According to PBEsol, the (001) surface of In (Im-3m) (9.3 Å film) (remark: doubtful: the k-mesh, or the interpolation on it, may be too coarse) has a mean density of states in a window of roughly ±0.2 eV centred on EF of 0.467 states/eV per atom. At the PBE level, PtPdSi2 (Pmc21) shows a mean density of states in a window of roughly ±0.2 eV centred on EF of 0.248 states/eV per atom. At the LDA level, a (112̄0)-oriented PdCoO₂ delafossite surface (d_slab = 5.6 Å) shows a mean density of states in a window of roughly ±0.2 eV centred on EF of 0.665 states/eV per atom. At the WC level, a (101) film of Co2B (about 8 Å thick, with C for the outermost B) shows a mean density of states in a window of roughly ±0.2 eV centred on EF of 1.168 states/eV per atom, a spin polarization near EF of -52.45 % and a largest on-site spin moment of 1.146 Bohr magnetons. According to PBE, a (100)-oriented CaNiGeH surface (P4/nmm) (d_slab = 5.9 Å) has a mean density of states in a window of roughly ±0.2 eV centred on EF of 0.220 states/eV per atom. According to WC, the (110) face of Ta₂WRu intermetallic (P4/mmm) (d_slab = 4.5 Å) has a mean density of states in a window of roughly ±0.2 eV centred on EF of 1.020 states/eV per atom. According to PBE, orthorhombic PdSi has a mean density of states in a window of roughly ±0.2 eV centred on EF of 0.256 states/eV per atom. At the LDA level, a sheet of 1T-TiSe2 (P-3m1) (2 layers) shows a mean density of states in a window of roughly ±0.2 eV centred on EF of 0.288 states/eV per atom. At the r2SCAN level, Co (Fm-3m) shows a mean density of states in a window of roughly ±0.2 eV centred on EF of 0.657 states/eV per atom, a Fermi velocity averaged over the Fermi surface of 5.418 10⁵ m/s, a spin polarization near EF of -62.37 % and a largest on-site spin moment of 1.942 Bohr magnetons. Experiment gives Co (cubic close-packed (fcc), nanocrystalline, Fm-3m) an ordered moment of 1.8 μB (film, 21.6 nm, for Co, 300 K, SQUID magnetometry). According to PBEsol, the (010) surface of TaWMo (Fmm2) (6.8 Å film) has a mean density of states in a window of roughly ±0.2 eV centred on EF of 0.945 states/eV per atom. At the r2SCAN level, a (112̄0)-oriented ordered Ta₀.₅Nb₀.₅N surface (P6̄m2) (d_slab = 4.4 Å) shows a mean density of states in a window of roughly ±0.2 eV centred on EF of 0.851 states/eV per atom. At the PBEsol level, a (110)-oriented full-Heusler TiCo₂Sn surface (d_slab = 6.4 Å) shows a mean density of states in a window of roughly ±0.2 eV centred on EF of 0.695 states/eV per atom and a largest on-site spin moment of 0.073 Bohr magnetons. According to BLYP, a (001)-oriented FeB-type ZrSi surface (d_slab = 5.3 Å) has a mean density of states in a window of roughly ±0.2 eV centred on EF of 1.022 states/eV per atom. According to PBEsol, a (112̄0)-oriented θ-TaN surface (d_slab = 8.8 Å) has a mean density of states in a window of roughly ±0.2 eV centred on EF of 0.508 states/eV per atom. According to LDA, a (111)-oriented AuCu3-type MgPd₃ surface (d_slab = 6.8 Å) has a mean density of states in a window of roughly ±0.2 eV centred on EF of 1.132 states/eV per atom. At the LDA level, the (11-20) surface of Ca2N (R-3m) (5.3 Å film) shows a mean density of states in a window of roughly ±0.2 eV centred on EF of 0.636 states/eV per atom. According to MS2, the (0001) surface of Li3Ga2 (R-3m) (18.4 Å film) has a mean density of states in a window of roughly ±0.2 eV centred on EF of 0.357 states/eV per atom. At the PBE level, the (100) face of tungsten molybdenum silicide (W₂MoSi₆) (C2/m) (d_slab = 17.6 Å) shows a mean density of states in a window of roughly ±0.2 eV centred on EF of 0.242 states/eV per atom. According to PW91, the (001) face of tantalum niobium carbide (TaNb₂C₃) (I4/mmm) (d_slab = 20.2 Å) has a mean density of states in a window of roughly ±0.2 eV centred on EF of 0.326 states/eV per atom. At the PBEsol level, ordered Si₀.₇₅Ge₀.₂₅ (Cc) shows a mean density of states in a window of roughly ±0.2 eV centred on EF of 0.125 states/eV per atom. According to rev-vdW-DF2, a sheet of SnCuO2 (Cm) (1 layer) (remark: doubtful: the k-mesh, or the interpolation on it, may be too coarse) has a mean density of states in a window of roughly ±0.2 eV centred on EF of 0.285 states/eV per atom. According to PBE, ordered W₀.₅Mo₀.₅Si₂ (Cmmm) has a mean density of states in a window of roughly ±0.2 eV centred on EF of 0.081 states/eV per atom. According to LDA, PtPdNi₂ intermetallic (Pmmm) has a mean density of states in a window of roughly ±0.2 eV centred on EF of 1.734 states/eV per atom, a spin polarization near EF of -53.52 % and a largest on-site spin moment of 0.692 Bohr magnetons. At the LDA level, the (100) face of calcium palladium arsenide (CaPd₂As₂) (I4/mmm) (d_slab = 6.4 Å) (remark: doubtful) shows a mean density of states in a window of roughly ±0.2 eV centred on EF of 0.412 states/eV per atom. At the RPBE level, a (10-10) film of Fe2Ni (about 10 Å thick ({211} on the underlying cubic axes)) shows a mean density of states in a window of roughly ±0.2 eV centred on EF of 1.040 states/eV per atom, a spin polarization near EF of -67.19 % and a largest on-site spin moment of 3.011 Bohr magnetons. According to PBEsol, the (010) face of titanium arsenide (TiAs₂) (Pnnm) (d_slab = 3.3 Å) (remark: doubtful) has a mean density of states in a window of roughly ±0.2 eV centred on EF of 0.542 states/eV per atom. According to PBE, calcium tungsten nitride (Ca₂WN₂) (C2/m) has a mean density of states in a window of roughly ±0.2 eV centred on EF of 0.412 states/eV per atom. According to AM05, tetragonal WSi2 (I4/mmm) (remark: doubtful) has a mean density of states in a window of roughly ±0.2 eV centred on EF of 0.085 states/eV per atom. According to PBE, a (100)-oriented rutile VO₂ surface (P4₂/mnm) (d_slab = 4.5 Å) has a mean density of states in a window of roughly ±0.2 eV centred on EF of 0.935 states/eV per atom. At the PBE level, a (100)-oriented D022 VAl₃ surface (d_slab = 3.8 Å) shows a mean density of states in a window of roughly ±0.2 eV centred on EF of 0.769 states/eV per atom, a spin polarization near EF of -3.53 % and a largest on-site spin moment of 1.360 Bohr magnetons. At the r2SCAN+rVV10 level, a (001)-oriented rutile-type RuO₂ surface (d_slab = 4.6 Å) shows a mean density of states in a window of roughly ±0.2 eV centred on EF of 0.551 states/eV per atom. According to PBE, chromium nitride (CrN) (P6̄m2) has a mean density of states in a window of roughly ±0.2 eV centred on EF of 0.710 states/eV per atom and a Fermi velocity averaged over the Fermi surface of 3.285 10⁵ m/s.